formula & symmetry & case & functional & remark & volume per atom [Å^3/atom] & measured \\
\hline
K₂NaSbO₄ & I4̄ & - & r2SCAN+D3(BJ) & - & 18 & - \\
Ti3RePt2 & P4/mmm & - & HISS & - & 15 & - \\
Y₂NBi & P4/nmm & - & MACE-MPA-0 (machine-learned potential) & - & 23 & - \\
LaYRu₂Co₂B₄ & C222 & - & r2SCAN+SOC & - & 14 & - \\
Mg₂Pt₃Si & R3̄m & - & DFT (PBEsol) & - & 16 & - \\
Li₂AgInCl₆ & R3 & - & DFT (PBEsol) & - & 21 & - \\
HfCuGa2 & P4/mmm & - & r2SCAN-L & - & 16 & - \\
Cr₄Ru & I4/m & +2% (001) biaxial strain & MS-PBEl & - & 12 & - \\
Ti₆N₂O & P3̄1m & - & SevenNet-0 (machine-learned potential) & - & 12 & - \\
SrZn5 & P6/mmm & - & AM05 & - & 17 & SrZn5 (Pnma): volume 19.59 Å³/atom (diffraction) \\
MgScAu₂ & P4/mmm & - & SOGGA & - & 18 & - \\
ordered SnS₁.₇₅Se₀.₂₅ & R3m & under 6 GPa pressure & r2SCAN meta-GGA & - & 22 & - \\
Ga₇P₃Bi₂Sb₂ & R3m & - & DFT (PBEsol) & - & 26 & - \\
boron phosphide (BP) & Fm3̄m & - & DFT-LDA & - & 10 & BP (F-43m): volume 11.77 Å³/atom (diffraction) \\
K₃BAsP & Cc & - & r2SCAN+D3(BJ)-ATM & - & 29 & - \\
SnGePb & P3m1 & - & DFT-LDA & - & 30 & - \\
Pd₂Tl₃ & P3̄m1 & -1.6% (101̄0) biaxial strain & TM & - & 21 & - \\
TaTiMn₄ & F4̄3m & - & AM05 & - & 12 & - \\
LiY₄Zn₂Al & R3̄m & - & HISS & - & 24 & - \\
Sc₃IrGaAl₂Ge₂ & Amm2 & - & DFT-LDA & - & 17 & - \\
Zr₂TiFe₃ & R3̄m & - & r2SCAN meta-GGA & doubtful & 16 & - \\
gadolinium orthogallate (GdGaO₃) & R3c & - & DFT (PBEsol) & - & 11 & - \\
ScZrV2P2 & I4mm & - & DFT (PBEsol) & - & 15 & - \\
zinc blende mercury selenide & F4̄3m & - & PET-MAD-S 1.6 (machine-learned potential) & - & 30 & volume 28.15 Å³/atom (diffraction) \\